Computed values

[PET-OMat-S (machine-learned potential)] HfTiC (R3m): elastic constant C44 = 39.51 GPa, Poisson's ratio (Hill average) = 0.296, longitudinal speed of sound in a polycrystal = 4.968 km/s, transverse speed of sound in a polycrystal = 2.675 km/s, elastic Debye temperature = 361.7 K
[DFT (PBEsol)] Ba (Im-3m): elastic constant C44 = 11.28 GPa, Poisson's ratio (Hill average) = 0.213, longitudinal speed of sound in a polycrystal = 2.120 km/s, transverse speed of sound in a polycrystal = 1.280 km/s, elastic Debye temperature = 108.8 K; vs experiment: C44 = 9.5 GPa (single crystal), Poisson's ratio = 0.28 (bcc), longitudinal speed of sound = 2.16 km/s, transverse speed of sound = 1160 m/s (295 K), Debye temperature = 110 K (low temperature)
[PET-OMAD-S (machine-learned potential)] PbAs2O6 (P-31m): elastic constant C44 = 42.04 GPa, Poisson's ratio (Hill average) = 0.299, longitudinal speed of sound in a polycrystal = 5.425 km/s, transverse speed of sound in a polycrystal = 2.906 km/s, elastic Debye temperature = 411.3 K
[DFT-LDA] rock salt NbC, under an applied pressure of 6 GPa: elastic constant C44 = 190.1 GPa, Poisson's ratio (Hill average) = 0.227, longitudinal speed of sound in a polycrystal = 9.109 km/s, transverse speed of sound in a polycrystal = 5.411 km/s, elastic Debye temperature = 810.9 K; vs experiment: NbC (NaCl type, Fm-3m) at ambient pressure: Debye temperature = 740 K (from elastic constants); NbC (fcc, Fm-3m) at ambient pressure: Poisson's ratio = 0.21; NbC (rock salt, Fm-3m) at ambient pressure: C44 = 150 GPa (single crystal)
[PET-OMAD-S (machine-learned potential)] LaScO3 (P-6m2): elastic constant C44 = 27.39 GPa, Poisson's ratio (Hill average) = 0.364, longitudinal speed of sound in a polycrystal = 6.500 km/s, transverse speed of sound in a polycrystal = 3.009 km/s, elastic Debye temperature = 380.6 K
[DFT (PBEsol)] Cu: elastic constant C44 = 93.74 GPa, Drude plasma energy (mean over directions) = 9.061 eV, resistivity times mean free path, ρλ (mean over directions) = 6.533 10⁻¹⁶ Ω m², Poisson's ratio (Hill average) = 0.340, longitudinal speed of sound in a polycrystal = 5.158 km/s, transverse speed of sound in a polycrystal = 2.538 km/s; vs experiment: C44 = 75 GPa (single crystal, 300 K), plasma energy = 9.3 eV (optical constants), Poisson's ratio = 0.36 (>99.95% purity), longitudinal speed of sound = 4.7 km/s (typical value), transverse speed of sound = 2.27 km/s (approximate)
[PET-OMAD-S (machine-learned potential)] magnesite (MgCO3): elastic constant C44 = 57.26 GPa, highest zone-centre vibration of the computed cell = 1434 cm⁻¹, Poisson's ratio (Hill average) = 0.231, longitudinal speed of sound in a polycrystal = 8.291 km/s, transverse speed of sound in a polycrystal = 4.907 km/s, elastic Debye temperature = 769.3 K; vs experiment: C44 = 58.4 GPa (Brillouin scattering), Poisson's ratio = 0.247 (magnesite), longitudinal speed of sound = 8.2 km/s (magnesite), transverse speed of sound = 4.751 km/s (calcite type, 298 K, Hill average of single-crystal stiffnesses, ultrasonic pulse), Debye temperature = 746.8 K (single crystal, 298 K, from elastic constants, Hill average from single-crystal elastic constants, ultrasonic pulse)
[DFT (PBEsol)] B1 MgS: elastic constant C44 = 54.22 GPa, Poisson's ratio (Hill average) = 0.216, longitudinal speed of sound in a polycrystal = 7.503 km/s, transverse speed of sound in a polycrystal = 4.517 km/s, elastic Debye temperature = 574.2 K
[PET-OMat-S (machine-learned potential)] ordered Sc0.25Ga0.5Al0.25N (P-4m2): elastic constant C44 = 83.57 GPa, Poisson's ratio (Hill average) = 0.294, longitudinal speed of sound in a polycrystal = 7.630 km/s, transverse speed of sound in a polycrystal = 4.120 km/s, elastic Debye temperature = 595.2 K
[PET-MAD-S 1.6 (machine-learned potential)] YAlN2 (P3m1): elastic constant C44 = 35.04 GPa, Poisson's ratio (Hill average) = 0.361, longitudinal speed of sound in a polycrystal = 6.831 km/s, transverse speed of sound in a polycrystal = 3.189 km/s, elastic Debye temperature = 440.3 K
[PET-OMAD-S (machine-learned potential)] B2AlP2Sb (I-4m2): elastic constant C44 = 81.01 GPa, Poisson's ratio (Hill average) = 0.245, Vickers hardness (empirical estimate) = 9.910 GPa, longitudinal speed of sound in a polycrystal = 7.026 km/s, transverse speed of sound in a polycrystal = 4.080 km/s, elastic Debye temperature = 531.5 K
[DFT (PBEsol)] SiGe (P-3m1), +1.2% uniaxial strain along [0001]: elastic constant C44 = 42.53 GPa, energy relative to the unstrained cell = 1.666 meV/atom, uniaxial stress, positive in tension = 2.094 GPa, Poisson's ratio (Hill average) = 0.223, longitudinal speed of sound in a polycrystal = 6.169 km/s, transverse speed of sound in a polycrystal = 3.682 km/s
[PET-OMAD-S (machine-learned potential)] defect chalcopyrite ZnGa2Se4 (I-4): elastic constant C44 = 37.34 GPa, Poisson's ratio (Hill average) = 0.230, longitudinal speed of sound in a polycrystal = 3.820 km/s, transverse speed of sound in a polycrystal = 2.264 km/s, elastic Debye temperature = 260.6 K
[PET-OMAD-S (machine-learned potential)] In3P2Sb (I-4m2): elastic constant C44 = 31.37 GPa, Poisson's ratio (Hill average) = 0.312, Vickers hardness (empirical estimate) = 3.520 GPa, longitudinal speed of sound in a polycrystal = 4.060 km/s, transverse speed of sound in a polycrystal = 2.121 km/s, elastic Debye temperature = 232.1 K
[DFT (PBEsol)] zircon-type LuVO4 (I4_1/amd): elastic constant C44 = 46.51 GPa, Poisson's ratio (Hill average) = 0.334, longitudinal speed of sound in a polycrystal = 5.905 km/s, transverse speed of sound in a polycrystal = 2.947 km/s, elastic Debye temperature = 421.9 K
[DFT (PBEsol)] ZnSe: elastic constant C44 = 39.52 GPa, Poisson's ratio (Hill average) = 0.307, longitudinal speed of sound in a polycrystal = 4.400 km/s, transverse speed of sound in a polycrystal = 2.321 km/s, elastic Debye temperature = 273.9 K; vs experiment: C44 = 39.6 GPa (single crystal, 298 K), Poisson's ratio = 0.28 (zinc blende), longitudinal speed of sound = 4.27 km/s (298 K), transverse speed of sound = 2.46 km/s, Debye temperature = 271 K (calorimetric, extrapolated to 0 K)